DFT results

1. TiSn3S4Te2Se2 [Cm, No. 8]: PBEsol density of states within about 0.4 eV of the Fermi energy 0.303 states/eV per atom, mixing energy relative to TiSn3S4Te4 and TiSn3S4Se4 in the R3m structure -11.23 meV per atom
2. SnCuO2 [P4mm], sheet, 4 layers: revPBE+D3(BJ) (remark: doubtful) E_vac − EF 5.1 eV
3. GaAlNAs [P3m1, No. 156]: LDA density of states within about 0.4 eV of the Fermi energy 0.091 states/eV per atom
4. Cd2SeTe [P-4m2, No. 115], As at the Se position (AsSe), 1/8 substitution: PBE (remark: doubtful) total spin magnetic moment of the cell 0.302 Bohr magnetons, maximum spin magnetic moment on a single atom 0.042 Bohr magnetons
5. anti-Th3P4-type La4Sb3: PBE+D4 (remark: doubtful) density of states within about 0.4 eV of the Fermi energy 0.883 states/eV per atom
6. TiSe [Pnma, No. 62]: r²SCAN volume 18 Å³ per atom [experimental value: volume 17.56 Å³/atom (diffraction)]
7. GeCu2O4 [Fddd, No. 70], Al at the Ge position (AlGe), 1/4 substitution: PBE+D3 (remark: doubtful: it includes the strain energy of another functional's geometry) substitutional energy -2.9 eV
8. CdGeP2 chalcopyrite, (110) facet, 6.1 Å thin film: revPBE ionisation energy 5.2 eV
9. Li4SiO4 [P-1, No. 2], F at the O position (FO) (site 2 of 4), 1/16 substitution: r²SCAN (remark: doubtful: it includes the strain energy of another functional's geometry) substitutional energy 3.1 eV
10. Ga2Al2AsSb3 [Cm, No. 8]: PBEsol average electron effective mass 0.05 m_0
11. Cu2Al5 [P-1, No. 2], (010) facet, 11.3 Å thin film: PBE+D3(BJ) calculated band-gap energy 0.0 eV
12. bcc Mo, substitutional Pb atom (PbMo), Pb doping level: 6.25%: r²SCAN density of states within about 0.4 eV of the Fermi energy 0.608 states/eV per atom
13. TiTaCN [R3m], (11-20) surface, 4.6 Å film: BLYP (remark: doubtful: it includes the strain energy of another functional's geometry) specific surface energy 2.7 J/m²
14. Ga2AlAs3 [P3m1, No. 156], neutral antisite As on the Al sublattice (AsAl), supercell size: 24 atoms: PBEsol calculated HOMO-LUMO energy gap ΔEHL 0.000 eV
15. wurtzite InP, (10-10) facet, 14.3 Å thin film: HSE06@PBE calculated direct gap Eg,dir 1.715 eV [experimental value: InP (P63mc): band gap 1.42 eV (nanostructure, 300 K, photoluminescence)]
16. HfZrS2TeSe [C2, No. 5]: PBE calculated band-gap energy 1.2 eV